SnMg6O8 [Fm-3m] was studied in MACE-MPA-0 (machine-learned potential), where its mean atomic volume equals 10.9 Å³/atom. SnZn2AuNa [I4mm] was studied in HISS (remark: without LO-TO splitting), where its highest Γ-point phonon frequency equals 178 1/cm. Within DFT (LDA), NiFe2Mn [I4/mmm] ((001) biaxial strain, ε = -1%) (remark: doubtful) is found to have a mean density of states in a window of roughly ±0.2 eV centred on E_F of 1.100 states/eV per atom, an average band velocity magnitude at E_F of 2.513 10⁵ m/s, a spin polarization near E_F of -18.14 % and a largest atomic spin magnetic moment of 1.853 μB. Mg2HgPb [Fm-3m] was studied in DFT-r2SCAN, where its E_form equals -0.14 eV/atom. Within DFT-PBEsol, GaRhNbLi [F-43m] is found to have a conduction-band effective mass of 0.27 m_0. VLi3Se2Te2 [Cmm2] was studied in PBEsol+DMFT, where its long-time d-shell moment in the paramagnet (maximum over sites) equals 0.000 μB and its maximum equal-time d-shell moment equals 1.745 μB. Within r2SCAN+SOC, Ag3ScY2 [P4/mmm] is found to have a mean density of states in a window of roughly ±0.2 eV centred on E_F of 0.619 states/eV per atom. Within DFT-PBEsol, HfNb2O4 [I41/amd] (on the lattice of HfV2O4) is found to have a theoretical electronic band gap of 0.00 eV. Within DFT-HSE06, ZnMgS2 [I-42d] (pressure: 4 GPa) is found to have a theoretical smallest valence-to-conduction band gap at the same k-point of 4.200 eV. Within DFT-PBEsol, Ga2AlAg3O6 [C2/m] is found to have a G_H of 54.14 GPa, a polycrystalline Young's modulus (Hill) of 146.0 GPa, a Γ-point frequency of the computational cell's topmost phonon branch of 665.8 1/cm, a mixing enthalpy with respect to R-3m AgAlO2 and R-3m AgGaO2 of 3.984 meV per atom, a Poisson's ratio from the Hill-averaged bulk and shear moduli of 0.349 and a polycrystalline longitudinal sound velocity of 5.770 km/s. PbCs2Cl2Br2 [I4/mmm] was studied in rSCAN (remark: doubtful: it includes the strain energy of another functional's geometry), where its E_form equals -1.82 eV/atom. NaCsGe2F6 [Pm] was studied in DFT (LDA), where its mean atomic volume equals 20.2 Å³/atom. Within r2SCAN+rVV10+SOC, MgHg2SeTe2 [Imm2] (pressure: 3 GPa) is found to have a theoretical electronic band gap of 0.30 eV. Within DFT-r2SCAN, RuIrNi2Si8 [P4/mmm] is found to have a mean density of states in a window of roughly ±0.4 eV centred on E_F of 0.268 states/eV per atom. Within DFT-PBEsol, SnBi2PbO6 [R3] is found to have a lowest q = 0 optical phonon frequency ν_opt (minus sign if imaginary) of 74.98 1/cm, an orientationally averaged electronic relative permittivity ε_r,∞ of 6.808, a direction-averaged n(0) of 2.609 and a Δn (n_e − n_o) of -0.108. Within vdW-DF3-opt2, Cu3Au-type Ir3V is found to have a mean atomic volume of 13.8 Å³/atom. Measurements on Ir3V (Pm-3m) find a volume of 13.85 Å³/atom (diffraction). AgNaLa2Ba2S6 [Amm2] was studied in AM05 (remark: doubtful: it includes the strain energy of another functional's geometry), where its mixing enthalpy with respect to Cmcm BaLaAgS3 and Cmcm BaLaNaS3 equals 0.001 meV per atom. HgAg2GeS3Te [Cm] was studied in DFT-r2SCAN, where its mean atomic volume equals 25.0 Å³/atom. Within r2SCAN+rVV10, Ir4GeSi [P4mm] is found to have a mean density of states in a window of roughly ±0.2 eV centred on E_F of 0.979 states/eV per atom. dehydroxylated pyrophyllite (Al2Si4O11) [P-1] ((001) biaxial strain, ε = +0.75%) was studied in r2SCAN+D3(BJ), where its mean atomic volume equals 13.0 Å³/atom. Experiment gives unstrained Al2Si4O11 (P-1) a volume of 13.06 Å³/atom (diffraction). ZnCdMg2SeS3 [Pm] was studied in DFT-PBEsol, where its polycrystalline longitudinal sound velocity equals 4.854 km/s, its transverse sound velocity v_t of the polycrystalline aggregate equals 2.325 km/s and its Debye temperature Θ_D from the average sound velocity equals 273.6 K. MnGaGe [P4/nmm] (-2.4% biaxial strain in the (100) plane) was studied in PET-OMat-S (machine-learned potential) (remark: without LO-TO splitting), where its highest Γ-point phonon frequency equals 280 1/cm. Ca3S2Se [P-3m1] (-2.4% biaxial strain in the (10-10) plane) was studied in r2SCANh, where its theoretical smallest valence-to-conduction band gap at the same k-point equals 3.807 eV. ZrCu2P2 [P-3m1] was studied in DFT-PBEsol, where its E_form equals -0.73 eV/atom.